Calculated properties

## wurtz-stannite Cu2ZnSiS4, +2.25% [001] uniaxial strain
PBEsol results
remark: doubtful
static dielectric constant: 9.8

## Sc2TiSiC (space group P4/mmm, No. 123)
rVV10 results
density of states N(E) averaged over approximately EF ± 0.2 eV: 0.683 states/eV per atom

## Ti2VPt (space group P4/mmm, No. 123)
LDA results
atomic volume: 14.4 A^3/atom

## Ni3Cu (space group I4/mmm, No. 139)
PBEsol results
softest optical mode frequency at q = 0 (negative if unstable): 209.7 1/cm

## Mg2SiO4 (space group Fd-3m, No. 227), (001) biaxial strain, ε = -3.6%
AM05 results
remark: without LO-TO splitting
top zone-centre optical mode: 869 1/cm
observed: unstrained Mg2SiO4 (spinel, Fd-3m): highest zone-centre phonon = 837 cm⁻¹ (powder, micro-Raman)

## Sc2RuIr (space group Fm-3m, No. 225), in the unit cell of Sc2RuCo
HSE06 results
density of states N(E) averaged over approximately EF ± 0.2 eV: 0.367 states/eV per atom
⟨vF⟩: 9.170 10⁵ m/s

## Hf2TaWSi2 (space group P-4m2)
PBEsol results
density of states N(E) averaged over approximately EF ± 0.4 eV: 0.404 states/eV per atom
max. Γ phonon freq. (computed cell): 375.3 1/cm

## MgSe (space group R3m), +0.8% uniaxial strain along [1-100]
PBEsol results
atomic volume: 26.2 A^3/atom

## BiNbO4 (space group Cmc21, No. 36), +0.75% [010] uniaxial strain
r2SCAN results
atomic volume: 14.0 A^3/atom
observed: unstrained BiNbO4 (P-1): volume = 13.55 Å³/atom (diffraction)

## CsSnBr3 (space group R-3c, No. 167)
r2SCAN+D3(BJ)-ATM results
calculated band-gap energy: 0.79 eV

## ordered AlAs0.2Sb0.8 (space group Imm2, No. 44), pressure: 2 GPa
PBEsol results
calculated band-gap energy: 0.83 eV

## Ca2PdAgP2 (space group P-6m2), on the lattice of Ca2PdCuP2
MS1 results
density of states N(E) averaged over approximately EF ± 0.2 eV: 0.153 states/eV per atom

## TaCoPtZn (space group I-4m2, No. 119)
PET-OMat-S (machine-learned potential) results
softest optical mode frequency at q = 0 (negative if unstable): 112.5 1/cm

## YHBrI (space group R3m, No. 160)
LDA results
hole conductivity effective mass (directional harmonic mean): 1.027 m_0
G_Hill: 21.22 GPa
modulus of elasticity (Hill average): 52.69 GPa
stiffness matrix element C11: 106.8 GPa
stiffness matrix element C12: 24.08 GPa

## Sn2GeSi9 (space group P3m1, No. 156), +2.4% [0001] uniaxial strain
LAK results
atomic volume: 23.5 A^3/atom

## Ga4AlAs2Sb3 (space group Cm)
PBEsol results
G_Hill: 34.58 GPa
modulus of elasticity (Hill average): 86.59 GPa
Poisson's ratio (Hill): 0.252
estimated Vickers hardness (empirical correlation): 5.221 GPa
vL (polycrystal): 4.472 km s⁻¹
transverse acoustic velocity vT in polycrystalline form: 2.575 km s⁻¹

## RbAuC2 (space group P42/mmc, No. 131)
HSE06+BSE results
exciton binding energy (lowest direct state): 0.766 eV

## Cd2Pb2SeTe3 (space group R3m)
PET-OMAD-S (machine-learned potential) results
formation energy from the elements: -0.28 eV/atom

## Nb2Ta (space group C2/m), +1.5% uniaxial strain along [100]
HSE06 results
softest optical mode frequency at q = 0 (negative if unstable): 137.9 1/cm

## K2SnSe3 (space group P-1, No. 2), -1.5% biaxial strain in (001), no Poisson relaxation
r2SCAN results
remark: without LO-TO splitting
top zone-centre optical mode: 269 1/cm

## PbHgTe2 (space group Pmn21, No. 31), pressure: 1 GPa
HISS results
atomic volume: 33.0 A^3/atom

## BeZnPbTe3 (space group Cc, No. 9)
PBEsol results
formation energy from the elements: -0.25 eV/atom

## MgSc3O (space group Pm-3m, No. 221), +4.5% shear, axes [110] and [001]
LDA results
density of states N(E) averaged over approximately EF ± 0.2 eV: 0.621 states/eV per atom
E_strained − E_unstrained: 8.444 meV/atom
shear stress component: 3.486 GPa

## ZrSeTe (space group P-3m1, No. 164)
optB88-vdW results
atomic volume: 28.9 A^3/atom

## Ti2AlN (space group R3m, No. 160)
r2SCAN results
product of resistivity and electron mean free path in the ab plane: 12.66 10⁻¹⁶ Ω m²
bulk resistivity × MFP, c direction: 18.71 10⁻¹⁶ Ω m²
total-energy difference E − E_P63/mmc: 26.27 meV/atom

## Zn2ZrO4 (space group C2/m)
SCAN+rVV10 results
remark: doubtful: it includes the strain energy of another functional's geometry
formation energy from the elements: -2.53 eV/atom

## alpha-Sn (space group Fd-3m)
r2SCAN results
atomic volume: 35.4 A^3/atom
observed: volume = 34.19 Å³/atom (diffraction)

## Al5N2AsSb2 (space group R3m, No. 160)
PET-OMAD-S (machine-learned potential) results
remark: without LO-TO splitting
top zone-centre optical mode: 680 1/cm

## ZrV2N3 (space group R32, No. 155)
MACE-MPA-0 (machine-learned potential) results
atomic volume: 9.8 A^3/atom

## LaZrPO6 (space group P312, No. 149)
MACE-MPA-0 (machine-learned potential) results
formation energy from the elements: -2.97 eV/atom

## CdZn2S3 (space group Cc, No. 9), pressure: 8 GPa
PBEsol results
static dielectric constant: 8.5

## CdHg3ZnTe5 (space group R3m, No. 160)
r2SCAN results
atomic volume: 34.0 A^3/atom